Computed values

NiAs-type CrTe (P63/mmc) was studied in DFT (LDA), where its net magnetic moment μ equals 1.7 Bohr magnetons per atom. Experimentally, CrTe (P63/mmc) has a saturation moment per atom of 1.15 μB (NiAs type). Within DFT (r2SCAN), GdPd3 (Pm-3m) (-0.8% isotropic strain within the (110) plane) is found to have a net magnetic moment μ of 1.8 Bohr magnetons per atom. When unstrained GdPd3 (cubic AuCu3 type, Pm-3m) is measured, the saturation moment per atom is 1.75 μB (1.8 K, isothermal magnetisation). Within PBE+U, CoSeO4F (C2/c) is found to have a net magnetic moment μ of 0.0 Bohr magnetons per atom. NiO (P4/nmm) was studied in DFT (r2SCAN), where its net magnetic moment μ equals 0.4 Bohr magnetons per atom. Within hybrid DFT (HSE06), Li2NiMn3O8 (R-3m) (remark: not the ground state) is found to have a net magnetic moment μ of 0.8 Bohr magnetons per atom. In experiments on LiNi0.5Mn1.5O4 (cation-ordered cubic spinel, P4332), the saturation moment per atom is 0.4571 μB (powder, 2 K, VSM magnetization isotherm). Within revTPSS, cubic K2ReBr6 (Fm-3m) (remark: not the ground state) is found to have a net magnetic moment μ of 0.3 Bohr magnetons per atom. rhombohedral perovskite LaMnO3 was studied in DFT (r2SCAN), where its net magnetic moment μ equals 0.8 Bohr magnetons per atom. Fe6CoPt5 (P4/mmm) was studied in DFT-PBEsol, where its net magnetic moment μ equals 1.7 Bohr magnetons per atom. Within DFT (LDA), MoSeO4 (P2/m) (2.5 GPa) is found to have a net magnetic moment μ of 0.0 Bohr magnetons per atom. Within hybrid DFT (HSE06), CrVO4-III (remark: not the ground state) is found to have a net magnetic moment μ of 0.5 Bohr magnetons per atom. Cs2Al2V2O9 (P-1) was studied in DFT (r2SCAN), where its net magnetic moment μ equals 0.0 Bohr magnetons per atom. Within PBE+U, Gd2NBr3 (P-1) is found to have a net magnetic moment μ of 0.0 Bohr magnetons per atom.